Calculated properties

compound, space group, case, theory, remark, result, measured
CrTe2, C2/m, spins parallel, r²SCAN+SOC, -, total magnetic moment per atom 0.85 Bohr magnetons per atom, CrTe2 (P-3m1): saturation moment per atom 0.7 μB (magnetisation)
Ca8Ni3Pb, "Pm, monoclinic", in the unit cell of Ca8CuNi3, r2SCAN meta-GGA, -, calculated Eg 0.00 eV, -
Cs2PdNiH6, "P-3m1, trigonal", -, r2SCAN meta-GGA, -, D_calc 4.328 g/cc; mean NN distance 1.940 angstrom; lattice parameter along the a axis 6.224 angstrom; c-axis length 4.998 angstrom; Cs-site bond length averaged over the 18 nearest neighbours 3.480 angstrom, -
Fe5PtPd3Ni, P4mm, -1.5% biaxial strain in the (100) plane, DFT (PBEsol), -, atomic volume 12.5 Å^3/atom, -
TlCoCrO6, "P312, trigonal", in the unit cell of TlIrCrO6, r2SCAN meta-GGA, "doubtful: the cells may be in different spin or electronic states, so their differences needn't come from the stated change", mean NN distance 1.924 angstrom, -
TaFe6Cd, "P4/mmm, tetragonal", -, PET-OMat-S (machine-learned potential), -, c11 100.2 GPa; c12 145.0 GPa; c13 93.67 GPa; c33 185.5 GPa; c44 44.63 GPa, -
ordered Mg0.125Cd0.75Zn0.125S, "P-42m, tetragonal", -, PET-OMat-S (machine-learned potential), -, atomic volume 24.9 Å^3/atom, -
TaMo7, "P4/mmm, tetragonal", "ε_[110] = -1.6%, uniaxial", EAM (force field), -, atomic volume 15.7 Å^3/atom, -
Pt2ZnAl2, "P-3m1, trigonal", at p = 8 GPa, r²SCAN+SOC, -, atomic volume 15.2 Å^3/atom, -
Ag3Ga2FeSeS5, "P1, triclinic", -, PET-OMat-S (machine-learned potential), -, ΔEf -0.39 eV per atom, -
ZrTiWTe6, "P-31c, trigonal", -, rev-vdW-DF2, -, density of electronic states g(E) within roughly 0.4 eV on either side of the Fermi level 0.616 states/eV per atom; ΔE relative to the P312 configuration -0.903 meV atom⁻¹, -
C4H12Br4FeAs, F-43m, +1.5% shear strain between [001] and [110], HSE06+D3, doubtful, directionally averaged hole effective mass (harmonic mean) 1.565 m0, -
PbGe2Si5, "Pmm2, orthorhombic", -, TASK, -, calculated Eg 0.26 eV, -
NaNbWO6, "P-421m, tetragonal", +0.5% (001) biaxial strain, DD-RSH-CAM, -, "calculated direct gap Eg,dir 4.965 eV", -
Hf2Zr2CrN5, Immm, spins alternating (001) planes, DFT (PBEsol), -, D_calc 9.917 g/cc; mean NN distance 2.192 angstrom, -
CoPtNi2Si4, "I4mm, tetragonal", +2.4% (001) biaxial strain, HSE06 hybrid DFT, -, calculated Eg 0.00 eV, -
UCoSn5, "P4/mmm, tetragonal", -, DFT-LDA, -, ΔEf -0.06 eV per atom, -
orthorhombic LaTaO4, -, shear strain of +1.5% between the [001] and [100] directions, HSE06 hybrid DFT, -, mean NN distance 2.020 angstrom; distance from oxygen to the closest atom in its first coordination shell 1.901 angstrom; largest O–ligand distance in the first coordination shell 2.081 angstrom, -
Hf3VSe8, "R-3m, rhombohedral", -, rev-vdW-DF2, doubtful, density of electronic states g(E) within roughly 0.4 eV on either side of the Fermi level 0.378 states/eV per atom; maximum local spin moment 1.249 μ_B, -
ordered LiCdP0.5Sb0.5, "R3m, rhombohedral", -, DFT-LDA, doubtful: it includes the strain energy of another functional's geometry, ΔEf -0.40 eV per atom, -
Fe3CuO, "Pm-3m, cubic", -, PET-OMat-S (machine-learned potential), -, "speed of sound (longitudinal, polycrystalline) 4.417 km s⁻¹; transverse elastic wave velocity in the polycrystal 1.914 km s⁻¹; Debye temperature from elastic constants 266.5 K", -
ordered Ge2.5Si2.5C, "Cm, monoclinic", -, PET-OMat-S (machine-learned potential), without LO-TO splitting, highest optical phonon frequency at Γ 609 cm^-1, -
BeSnGe2As4, "I-42m, tetragonal", -, r2SCAN meta-GGA, -, D_calc 5.098 g/cc; mean NN distance 2.385 angstrom; lattice parameter along the a axis 5.979 angstrom; c-axis length 10.44 angstrom; Sn-site bond length averaged over the 4 nearest neighbours 2.700 angstrom, -
Sr2CoN2O8, "C2/m, monoclinic", at p = 2 GPa, r2SCAN meta-GGA, "doubtful: the cells may be in different spin or electronic states, so their differences needn't come from the stated change", lattice parameter along the a axis 11.33 angstrom; unit cell dimension b 4.767 angstrom; c-axis length 6.226 angstrom; D_calc 3.969 g/cc; mean NN distance 1.590 angstrom; distance from oxygen to the closest atom in its first coordination shell 1.311 angstrom, -
Ar, Fm-3m, at 2 GPa, DFT-LDA, doubtful: it includes the strain energy of another functional's geometry, H − H_bcc -11.89 meV atom⁻¹, -
WMo5N3, "P3m1, trigonal", +2% (0001) biaxial strain, OFR2, -, calculated Eg 0.00 eV, -
ordered Mg0.5Cd0.5, "P4/mmm, tetragonal", -, DFT (PBEsol), -, D_calc 5.519 g/cc; mean NN distance 3.012 angstrom; lattice parameter along the a axis 3.250 angstrom; c-axis length 3.895 angstrom; shortest distance between cadmium and a neighbouring atom 3.012 angstrom, -
LuInPbCl6, "P312, trigonal", -, r²SCAN0, -, calculated Eg 5.61 eV, -
CoGe2, "I4/mmm, tetragonal", -, DFT (PBEsol), -, B0 136 GPa, -
YTi2S4I, "P4/mmm, tetragonal", -2% (001) biaxial strain, r2SCAN meta-GGA, -, "density of electronic states g(E) within roughly 0.2 eV on either side of the Fermi level 0.614 states/eV per atom; energy relative to the unstrained structure 13.97 meV atom⁻¹; average in-plane normal stress (+ tensile, − compressive) -4.210 GPa", -
C14H24CoN2O15P4, "C2/c, monoclinic", -, HSE06 hybrid DFT, "doubtful: the run may have ended in a false, metastable or unconverged electronic or spin state", calculated Eg 3.48 eV, -
Mn4CoAl5, "P4/mmm, tetragonal", -0.5% (001) biaxial strain, WC, -, density of electronic states g(E) within roughly 0.2 eV on either side of the Fermi level 0.484 states/eV per atom; degree of spin polarisation around EF -29.35 %; maximum local spin moment 2.415 μ_B, -